* CaSe2 (I4/mmm, #139): r2SCAN+rVV10 (remark: without LO-TO splitting) highest phonon wavenumber at q = 0 (without LO–TO splitting) 266 cm⁻¹
* BInN2 (P3m1, #156): GGA-PBEsol (remark: without LO-TO splitting) highest phonon wavenumber at q = 0 (without LO–TO splitting) 1138 cm⁻¹
* zinc-blende AsIn (F-43m, #216), uniaxially strained by +2% along [111], zero transverse strain: GGA-PBE (remark: without LO-TO splitting) highest phonon wavenumber at q = 0 (without LO–TO splitting) 197 cm⁻¹; vs experiment: unstrained AsIn (F-43m): highest zone-centre phonon 214.8 cm⁻¹
* BaCl2 (Pnma, #62), (001) biaxial strain, ε = -1.2%: GGA-PBEsol (remark: without LO-TO splitting) highest phonon wavenumber at q = 0 (without LO–TO splitting) 207 cm⁻¹
* Al2La3O9Ru (P4/mmm, #123): MACE-MPA-0 (machine-learned potential) (remark: without LO-TO splitting) highest phonon wavenumber at q = 0 (without LO–TO splitting) 756 cm⁻¹
* HfO6Pb2Zr (P4/mmm, #123): SevenNet-l3i5 (machine-learned potential) (remark: without LO-TO splitting) highest phonon wavenumber at q = 0 (without LO–TO splitting) 721 cm⁻¹
* IrNi2RuSi4 (Pm, #6): PET-OMat-S (machine-learned potential) (remark: without LO-TO splitting) highest phonon wavenumber at q = 0 (without LO–TO splitting) 417 cm⁻¹
* Hf3Mo2N5 (R-3m, #166): PET-OMat-S (machine-learned potential) (remark: without LO-TO splitting) highest phonon wavenumber at q = 0 (without LO–TO splitting) 578 cm⁻¹
* niccolite (AsNi), under an applied pressure of 10 GPa: GGA-PBE (remark: without LO-TO splitting) highest phonon wavenumber at q = 0 (without LO–TO splitting) 330 cm⁻¹
* hcp Ru, under +1.12% shear between [0001] and [1-100]: EAM (force field) (remark: without LO-TO splitting) highest phonon wavenumber at q = 0 (without LO–TO splitting) 318 cm⁻¹
* Al2SSe (P-6m2, #187): PBE+D3(BJ) (remark: without LO-TO splitting) highest phonon wavenumber at q = 0 (without LO–TO splitting) 484 cm⁻¹
* GeMgN2 (P3m1, #156): PET-MAD-S 1.6 (machine-learned potential) (remark: without LO-TO splitting) highest phonon wavenumber at q = 0 (without LO–TO splitting) 850 cm⁻¹
* SeTeZn2 (R3m, #160): r²SCAN (remark: without LO-TO splitting) highest phonon wavenumber at q = 0 (without LO–TO splitting) 209 cm⁻¹
* GeSi (I-4m2, #119), uniaxially strained by +1% along [110]: Tersoff (force field) (remark: without LO-TO splitting) highest phonon wavenumber at q = 0 (without LO–TO splitting) 506 cm⁻¹; vs experiment: Si0.5Ge0.5 (diamond-type random alloy, Fd-3m): highest zone-centre phonon 490 cm⁻¹ (film, 300 K, Raman scattering)
* InSe (I4/mcm, #140): MACE-MPA-0 (machine-learned potential) (remark: without LO-TO splitting) highest phonon wavenumber at q = 0 (without LO–TO splitting) 220 cm⁻¹; vs experiment: InSe (γ (3R), R3m): highest zone-centre phonon 225 cm⁻¹ (single crystal, A1 nonpolar mode, Raman scattering)
* YPtBi (F-43m): GGA-PBEsol (remark: without LO-TO splitting) highest phonon wavenumber at q = 0 (without LO–TO splitting) 164 cm⁻¹